ordered YTa0.5Nb0.5O4 (P2) by r2SCAN meta-GGA => volume per atom 12.3 Å^3/atom
ordered W0.5Mo0.5Si2 (C2/m) by DFT (PBE) => volume per atom 13.6 Å^3/atom
hexagonal-diamond germanium by DFT (PBEsol) => volume per atom 22.8 Å^3/atom [measured: Ge (Fd-3m): volume = 22.63 Å³/atom (298 K, diffraction)]
Sn3SiO8 (P2/m) by DFT (PBEsol) => volume per atom 11.0 Å^3/atom
wurtzite aluminum arsenide by r²SCAN+D3(BJ)-ATM => volume per atom 22.6 Å^3/atom [measured: AlAs (F-43m): volume = 22.67 Å³/atom (diffraction)]
ordered Na0.5Li0.5CuO2 (P-1) by r²SCAN+D3(BJ)-ATM => volume per atom 10.2 Å^3/atom
Cd2Ni3SiTi3 (Amm2) by DFT (PBEsol) => volume per atom 14.4 Å^3/atom
CaF4Hf2O4Zn (Cm) by SevenNet-0 (machine-learned potential) => volume per atom 12.2 Å^3/atom
MoNb (Cmmm) by DFT (PBE) => volume per atom 16.8 Å^3/atom
ordered InSe0.75S0.25 (C2/m) by PBE+D3(BJ) => volume per atom 28.5 Å^3/atom
ordered Hg0.5Cd0.5S (P63mc) by Stillinger-Weber (force field) => volume per atom 25.0 Å^3/atom
Pd3Pt2Sr (Cmmm) by DFT (PBE) => volume per atom 19.0 Å^3/atom
platinum ditelluride (C2/m) by DFT (PBE) => volume per atom 25.9 Å^3/atom [measured: PtTe2 (P-3m1): volume = 24.43 Å³/atom (diffraction)]
hafnium oxide (P42/nmc) by DFT (PBEsol) => volume per atom 10.9 Å^3/atom [measured: HfO2 (P21/c): volume = 11.53 Å³/atom (diffraction)]
corundum-type indium oxide (R-3c) by DFT (PBEsol) => volume per atom 12.7 Å^3/atom [measured: volume = 12.61 Å³/atom (diffraction)]
GeIrNb (Pnma) by DFT (PBE) => volume per atom 15.8 Å^3/atom [measured: volume = 15.52 Å³/atom (diffraction)]
ordered Ga0.5Al0.5As0.5P0.5 (I212121) by r2SCAN meta-GGA => volume per atom 21.7 Å^3/atom
GaAl5Sb6 (Pm) by SevenNet-l3i5 (machine-learned potential) => volume per atom 30.2 Å^3/atom
Cu3Ni (Pm-3m) by DFT (PBE) => volume per atom 11.6 Å^3/atom
CoGe3Pd2Ti3 (Amm2) by SevenNet-0 (machine-learned potential) => volume per atom 15.2 Å^3/atom
N5Nb3PTa3 (C2) by PET-OMAD-S (machine-learned potential) => volume per atom 11.5 Å^3/atom
potassium phosphide (P63/mmc) by DFT-LDA => volume per atom 31.5 Å^3/atom
WSnTeSe3 (C2/m) by DFT (PBEsol) => volume per atom 27.2 Å^3/atom
BiSbSe3 (R3m) by rev-vdW-DF2 => volume per atom 28.0 Å^3/atom
PbSi3Ge2Sn2 (Fmm2) by PET-OMAD-S (machine-learned potential) => volume per atom 26.2 Å^3/atom
rocksalt zinc oxide by r2SCAN meta-GGA => volume per atom 9.7 Å^3/atom [measured: ZnO (P63mc): volume = 11.90 Å³/atom (293 K, diffraction)]
As2Ga5InPSb3 (Cm) by WC => volume per atom 26.5 Å^3/atom
Ga5InSe6 (Cm) by PBE+D3(BJ) => volume per atom 25.3 Å^3/atom
ordered Cd0.25Zn0.75O (Pm) by SevenNet-l3i5 (machine-learned potential) => volume per atom 13.5 Å^3/atom
AlN4Sc2Y (Cm) by PET-MAD-S 1.6 (machine-learned potential) => volume per atom 11.6 Å^3/atom
AgBaBi (P63/mmc) by r²SCAN+D3(BJ) => volume per atom 32.7 Å^3/atom [measured: volume = 32.17 Å³/atom (293 K, diffraction)]
ordered LuAl0.5Ga0.5O3 (Cm) by DFT (PBEsol) => volume per atom 11.7 Å^3/atom